DFT results

| formula | space group | system | lab value | theory | remark | result |
|---|---|---|---|---|---|---|
| NiPt₂(001) surface | I4₁/amd | 5.7 Å thick film | - | r2SCAN+rVV10 | - | near-Fermi-level density of states (DOS, window half-width ≈ 0.2 eV) 1.084 states/eV per atom; spin polarisation near the Fermi level -58.29 %; maximum site-projected spin moment 1.069 μ_B |
| GaPt₆Ti | P4/mmm | neutral Nᵢ, calculated in a cell of 32 atoms | - | HSEsol | - | near-Fermi-level density of states (DOS, window half-width ≈ 0.4 eV) 0.365 states/eV per atom |
| AlCuCa(100) surface | I4/mmm | 8.6 Å thick film | - | optB86b-vdW | doubtful | near-Fermi-level density of states (DOS, window half-width ≈ 0.2 eV) 0.493 states/eV per atom |
| manganese thiophosphate (MnPS₃) | C2/m | Co(Mn), 1 out of 6 | undoped MnPS3 (C2/m): band gap 3.0 eV | HSE03 | doubtful | calculated max. energy gap near EF 2.408 eV |
| Al₃Ag₅ | R3m | In(Ag) (site 4 of 5), 1 out of 20 | - | MS1 | doubtful: it includes the strain energy of another functional's geometry | energy of substitution 0.13 eV |
| Fe₈Sc₃Mg | R3m | - | - | DFT (PBEsol) | - | cell parameter a 4.817 angstrom; unit-cell edge length c 23.61 angstrom |
| Rb2MnI6 | Fm-3m | - | - | HSE06 hybrid DFT | - | maximum site-projected spin moment 4.152 μ_B |
| Ga₃RhLa₄ | Pmm2 | Zr(La) (next to 7 Ga), 1 out of 16 | - | HISS | - | near-Fermi-level density of states (DOS, window half-width ≈ 0.4 eV) 0.670 states/eV per atom |